Simulation summary

* SrAl$_{2}$PbO$_{6}$ (P4/mmm), pressure: 8 GPa: DFT (PBEsol) a 3.726 angstrom, cell length c 7.387 angstrom, mass density 7.200 g/cm^3, avg. NN distance r$_{NN}$ 2.005 angstrom, shortest Pb nearest-neighbour distance 2.575 angstrom, d$_{max}$ from Pb to its first coordination shell 2.635 angstrom
* MgZn$_{2}$HgSe$_{4}$ (Pmm2), (001) in-plane biaxial strain of +0.5%: DFT (PBE) d$_{max}$ from Mg to its first coordination shell 2.590 angstrom, (001) out-of-plane strain -0.610 %
* A15 V$_{3}$Si, (111) in-plane biaxial strain of -3%: PET-OMat-S (machine-learned potential) mean atomic volume 12.5 Å³ per atom; vs experiment: unstrained V3Si (Pm-3n): volume 13.24 Å³/atom (diffraction)
* NaAlSi (P4/nmm): DFT (PBE) (remark: doubtful) average DOS within approximately ±0.2 eV of the Fermi level 0.133 states/eV per atom
* In$_{2}$Ga$_{2}$SSe$_{3}$ (P3m1), pressure: 2 GPa: HSE06@PBE theoretical bandgap 1.30 eV
* Mn$_{2}$AlSb (P2$_{1}$), (100) in-plane biaxial strain of +0.8%: DFT (PBE) a 4.908 angstrom, unit-cell parameter b 5.032 angstrom, cell length c 4.983 angstrom, mass density 6.979 g/cm^3, avg. NN distance r$_{NN}$ 2.541 angstrom, shortest Mn nearest-neighbour distance 2.517 angstrom
* CaSn$_{3}$Se$_{2}$S$_{2}$ (P4/mmm), (001) in-plane biaxial strain of +1%: DFT (r2SCAN) mean atomic volume 26.1 Å³ per atom
* In$_{4}$N$_{3}$F$_{3}$ (C2): DFT (PBEsol) mass density 6.604 g/cm^3, avg. NN distance r$_{NN}$ 2.163 angstrom, a 10.64 angstrom, unit-cell parameter b 5.260 angstrom, cell length c 5.761 angstrom, conventional unit cell angle β 119.4 °
* TaSbO$_{5}$ (I4mm): LAK theoretical direct band gap 2.479 eV
* TiSiO$_{4}$ (P$\bar{3}$m1): DFT (r2SCAN) mean atomic volume 20.2 Å³ per atom
* AlGaB$_{4}$N$_{6}$ (Pm), (001) in-plane biaxial strain of -3%: DFT (PBEsol) mean atomic volume 7.1 Å³ per atom
* β-SnSe (Cmcm), (010) in-plane biaxial strain of -1%: mBJ theoretical bandgap 0.34 eV; vs experiment: unstrained SnSe (orthorhombic Pnma layered): band gap 0.94 eV (powder, 300 K, diffuse reflectance)
* Ru$_{2}$RhCo (Pmm2): DFT (PBEsol) d$_{max}$ from Co to its first coordination shell 2.665 angstrom
* willemite-II Si$_{3}$N$_{4}$, ε$_{biax}$ = -1.5% in the (111) plane, all other strains zero: SCAN strain energy per atom 10.28 meV per atom, mean biaxial stress (tension positive) -11.22 GPa
* SnGeO$_{2}$ (P4/nmm), ε$_{biax}$ = +3% in the (001) plane, all other strains zero: DFT (LDA) strain energy per atom 18.64 meV per atom, mean biaxial stress (tension positive) 6.199 GPa
* Cd4HgSe5 (I-4m2): rSCAN conduction-band effective mass 0.06 m_0
* HfSnO$_{4}$ (Cmmm), (010) in-plane biaxial strain of +1.6%: GW (G₀W₀@PBE) theoretical direct band gap 3.663 eV
* B2PN (P-4m2), -1.6% biaxial strain in the (001) plane: DFT (r2SCAN) mean atomic volume 8.5 Å³ per atom
* Hg2SSe (R-3m): LAK (remark: doubtful: it includes the strain energy of another functional's geometry) ΔE$_{f}$ 0.17 eV/atom
* ScInN$_{2}$ (P4/mmm), uniaxial strain ε = +3.6% along [110]: PET-OMat-S (machine-learned potential) strain energy per atom 10.43 meV per atom, uniaxial stress σ (positive in tension) 7.087 GPa
* Ba2N (R-3m): rev-vdW-DF2 mean atomic volume 35.6 Å³ per atom; vs experiment: volume 35.03 Å³/atom (293 K, diffraction)
* ZrTaN$_{2}$ (P$\bar{6}$m2), under uniaxial strain of -2.25% in the [11$\bar{2}$0] direction, other dimensions fixed: DFT (PBE) average DOS within approximately ±0.2 eV of the Fermi level 0.344 states/eV per atom, ⟨v$_{F}$⟩ 4.553 10⁵ m/s, strain energy per atom 9.813 meV per atom, uniaxial stress σ (positive in tension) -12.76 GPa
* CsRbClI (P4mm), (001) in-plane biaxial strain of -1.2%: DFT (LDA) theoretical direct band gap 3.828 eV
* K$_{2}$WCl$_{6}$ (Fm$\bar{3}$m): DFT (PBE) theoretical bandgap 0.00 eV
* La$_{4}$Mn$_{3}$NiSi$_{4}$ (Pmm2): MACE-MPA-0 (machine-learned potential) ΔE$_{f}$ -0.58 eV/atom
* CdSe (P63/mmc): PBE+D3(BJ) G$_{Hill}$ 13.34 GPa, Young's modulus (Voigt–Reuss–Hill average) 36.94 GPa, ΔE (vs. P3221 phase) 39.62 meV per atom; vs experiment: CdSe (P63mc): shear modulus 15.3 GPa, Young's modulus 50 GPa
* Pb$_{2}$HfSnO$_{6}$ (P4/m), (001) in-plane biaxial strain of -2.25%: DFT (PBEsol) mean atomic volume 13.2 Å³ per atom
* low cristobalite (SiO$_{2}$): DFT (PBEsol) a 5.047 angstrom, mass density 2.226 g/cm^3, avg. NN distance r$_{NN}$ 1.620 angstrom; vs experiment: a = 4.971, c = 6.928 Å (296 K, diffraction), density 2.26 g/cm³ (cristobalite, X-ray density, phase in fly ash sintered at 1200 C, X-ray diffraction)
* LaRu$_{2}$BiO$_{6}$ (R32): CHGNet 0.3.0 (machine-learned potential) mean atomic volume 12.7 Å³ per atom
* SnSiO$_{3}$ (R32): MACE-MPA-0 (machine-learned potential) C$_{11}$ 247.0 GPa, C$_{12}$ 179.3 GPa, C$_{13}$ 119.1 GPa, C$_{33}$ 279.3 GPa, C$_{44}$ -4.13 GPa
* wurtzite ZnS, +3.6% [11$\bar{2}$0]/[1$\bar{1}$00] shear strain: Stillinger-Weber (force field) softest optical mode frequency at q = 0 (negative if unstable) 84.69 cm-1
* 1T-PtSe$_{2}$, ε$_{biax}$ = -3% in the (0001) plane, all other strains zero: optB88-vdW (remark: doubtful: it relaxed to a cell whose proportions differ from the given one's by over 8%) softest optical mode frequency at q = 0 (negative if unstable) 168.2 cm-1